First-principles data

cubic barium zirconate, +2% [111] uniaxial strain; LDA; volume: 14.4 Å³/atom [observed: unstrained BaZrO3 (Pm-3m): volume 14.73 Å³/atom (diffraction)]